First-principles data

Compound & Space group & measured & Functional & Average volume per atom [Å³/atom] \\
\hline
Sc$_{2}$NS & R-3m, no. 166 & - & DFT-r2SCAN & 14.3 \\
Mn3As4 & C2/m & - & DFT-r2SCAN & 18.1 \\
HgAl2Te4 & I-42m & - & r2SCAN+rVV10 & 31.8 \\
LiMgF$_{3}$ & Pnma, no. 62 & - & DFT-r2SCAN & 9.8 \\
Ac$_{5}$CoSe$_{4}$ & R-3m, no. 166 & - & DFT-PBEsol & 29.8 \\
AgAu$_{3}$O$_{6}$ & P1, no. 1 & - & DFT-r2SCAN & 13.1 \\
Ta$_{3}$RhH & P4$_{2}$/mmc, no. 131 & - & r2SCAN+rVV10 & 14.0 \\
NiAs-type magnesium sulfide & - & MgS (Fm-3m): volume 17.61 Å³/atom (diffraction) & DFT-r2SCAN & 17.7 \\
Cs3NiH4F & P4/mmm & - & r2SCAN+rVV10 & 21.0 \\
Na$_{2}$Pd(CN)$_{4}$ & I-4, no. 82 & - & DFT-HSE06 & 19.3 \\
BiScSe$_{2}$ & R-3m, no. 166 & - & r2SCAN+rVV10 & 27.2 \\
LaB$_{2}$C$_{6}$ & Amm2, no. 38 & - & DFT-r2SCAN & 12.0 \\
Rh$_{3}$H$_{5}$ & I-4m2, no. 119 & - & DFT-r2SCAN & 7.3 \\
LaYIrI & P-3m1 & - & r2SCAN+rVV10 & 29.6 \\
NaLiTe & Pnma, no. 62 & volume 25.07 Å³/atom (diffraction) & HSE06+D3 & 22.1 \\
monoclinic cadmium orthotellurate & - & - & DFT-r2SCAN & 12.6 \\
LaRh$_{3}$C & Pm-3m, no. 221 & - & DFT-r2SCAN & 15.2 \\
IrPt2B3 & P63/mmc & - & DFT-r2SCAN & 10.8 \\
Li$_{2}$Mg$_{2}$In & R-3m, no. 166 & - & DFT-PBE & 20.6 \\
vysotskite (PdS) & P42/m & volume 17.08 Å³/atom (diffraction) & r2SCAN+rVV10 & 17.2 \\
K2Si2O5 & C2/c & K2Si2O5 (Cc): volume 15.15 Å³/atom (150 K, diffraction) & DFT-r2SCAN & 14.8 \\
La$_{2}$RhIn & Fm-3m, no. 225 & - & r2SCAN+rVV10 & 26.6 \\
LaCu$_{3}$Ga$_{2}$ & Cmmm, no. 65 & - & DFT-r2SCAN & 16.6 \\
Rb$_{3}$KI$_{4}$ & Pm-3m, no. 221 & - & r2SCAN+rVV10 & 47.4 \\
LiIn$_{3}$P$_{2}$S$_{2}$ & P-4m2, no. 115 & - & r2SCAN+rVV10 & 23.9 \\
ThRuBi & F-43m, no. 216 & - & DFT-PBEsol & 25.2 \\
RbBiTi$_{2}$O$_{6}$ & R3m, no. 160 & - & DFT-r2SCAN & 12.9 \\
Cs$_{3}$MgIBr$_{4}$ & I4/mcm, no. 140 & - & DFT-r2SCAN & 42.7 \\
Nb$_{6}$InTe & Pm-3, no. 200 & - & DFT-r2SCAN & 18.5 \\
Cl6Cu3Ho & R3, No. 146 & - & DFT-r2SCAN & 24.0 \\
AgRhS$_{2}$ & R-3m, no. 166 & - & DFT-r2SCAN & 19.3 \\
ZrNiSi & Pnma, no. 62 & - & DFT-r2SCAN & 14.8 \\